SrAlSiN3 in Cc was studied in HSE06, where its computed energy band gap equals 4.6 eV. In the lab, ZrSe2 (P-3m1) shows a smallest direct gap of 1.61 eV, an optical gap of 1.2 eV (nominal composition, actually Se-deficient, optical measurements) and a density of 5.47 g/cm³. Within HSE06, zirconium diselenide in P-3m1 is found to have a computed smallest direct gap of 1.88 eV, a computed band gap in the presence of spin-orbit coupling of 0.95 eV, a mass density of 4.89 g/cm³ and a signed distance to the hull of all other phases (positive above) of -145 meV atom⁻¹. Within r2SCAN, CaNi35Zn44 in P-1 is found to have an enthalpy of formation of -0.2 eV per atom. TiCoGa4Al in P4/mmm was studied in r2SCAN, where its elastic shear modulus equals 67 GPa and its E-modulus equals 170 GPa. Zn2TiGe2O8 in Cmc2_1 was studied in r2SCAN, where its mass density equals 5.55 g/cm³ and its cohesive energy per atom equals 5.03 eV per atom. Within r2SCAN, a (010)-oriented surface of Ti2CoBeAl2 in Cmcm is found to have an E_vac − EF of 3.8 eV. Within r2SCAN, RhBi2 in P31m is found to have an elastic shear modulus of 20 GPa and an E-modulus of 51 GPa. V2W in P-3m1 was studied in r2SCAN (remark: the magnetic order is undecided), where its magnetization M equals 0.1 Bohr magnetons per atom. TcSi22O44(PO4) in C2 was studied in r2SCAN (remark: the magnetic order is undecided), where its highest magnetic moment on any atom equals 2.15 Bohr magnetons, its μ_0M_s equals 0.05 T and its ferromagnetic stabilization energy relative to the lowest competing magnetic order equals 0.0 meV per magnetic atom. KLiSi10O21 in P2/c was studied in r2SCAN, where its magnetization M equals 0.0 Bohr magnetons per atom. Within r2SCAN, TaMo2N in P4/nmm is found to have a magnetization M of 0.0 Bohr magnetons per atom. Within r2SCAN, Nd3CuSiS7 in P6_3 is found to have an electronic contribution to the dielectric constant from r2SCAN of 6.78. MgZnBe2Te4 in P2/m was studied in r2SCAN, where its average volume per atom equals 25 Å³ per atom. Ba2LaO3 in Immm was studied in r2SCAN, where its mass density equals 6.53 g/cm³, its signed distance to the hull of all other phases (positive above) equals 60 meV atom⁻¹, its cohesive energy per atom equals 5.62 eV per atom and its DOS at the Fermi level equals 0.27 per eV per atom. Within r2SCAN, MnN in P63/mmc is found to have a mass density of 6.17 g/cm³, a signed distance to the hull of all other phases (positive above) of 90 meV atom⁻¹, a cohesive energy per atom of 4.51 eV per atom and a DOS at the Fermi level of 0.20 per eV per atom. Within PBEsol, CaCu2Be2Si in Cmmm is found to have a magnetization M of 0.0 Bohr magnetons per atom. Within r2SCAN+rVV10, interstitial Ag (Ag_i) in Hg2In8SnSe3S13 in Cm (remark: may include the filling of a band) is found to have an E_bind (single Ag interstitial) of -0.18 eV. Within r2SCAN+rVV10, Pd2GaAlOs4As4Te6 in P-1 is found to have a mass density of 9.77 g/cm³, a signed distance to the hull of all other phases (positive above) of 75 meV atom⁻¹ and a cohesive energy per atom of 4.57 eV per atom. NaGaS2 in P3m1 was studied in r2SCAN, where its computed smallest direct gap equals 0.34 eV. Rb2BiSbTe4 in R-3m was studied in HSE06 with spin-orbit coupling, where its computed energy band gap equals 0.7 eV. Ba2NiO4 in I4/mmm was studied in r2SCAN, where its mass density equals 6.48 g/cm³, its signed distance to the hull of all other phases (positive above) equals 100 meV atom⁻¹, its cohesive energy per atom equals 4.96 eV per atom and its DOS at the Fermi level equals 0.65 per eV per atom. Within r2SCAN, Ag3Ga2Te5 in C2 is found to have an enthalpy of formation of -0.3 eV per atom. A (2-1-13)-oriented surface of SrLa7GaAl7O24 in R3 was studied in r2SCAN, where its surface energy σ equals 1.5 J/m^2. A (11-20)-oriented surface of La7YGa8O24 in R32 was studied in r2SCAN, where its surface energy σ equals 1.2 J/m^2. Within r2SCAN+D4, HfGeSe3 in R-3 is found to have a magnetization M of 0.0 Bohr magnetons per atom. Within r2SCAN+U, NiVO4 in C2/c is found to have an elastic shear modulus of 54 GPa and an E-modulus of 136 GPa. In experiments on LaSb (Fm-3m), the formation enthalpy is -261.1 kJ/mol (300 K, direct-reaction isoperibol calorimetry). lanthanum antimonide in P6_3/mmc was studied in r2SCAN+rVV10, where its enthalpy of formation equals -1.2 eV per atom. GeP3 in R-3m was studied in r2SCAN+rVV10, where its elastic shear modulus equals 41 GPa and its E-modulus equals 99 GPa. CrSnF7 in P2_1/c was studied in r2SCAN, where its average volume per atom equals 13 Å³ per atom. Within r2SCAN+rVV10, RbScO2 in P6_3/mmc is found to have a magnetization M of 0.0 Bohr magnetons per atom. Within r2SCAN, a (116)-oriented surface of YFe2Si2 in I4/mmm is found to have an E_vac − EF of 4.0 eV. A (210)-oriented surface of Pb2RhTaO6 in Fm-3m was studied in r2SCAN (remark: may be polar), where its surface energy σ equals 1.2 J/m^2.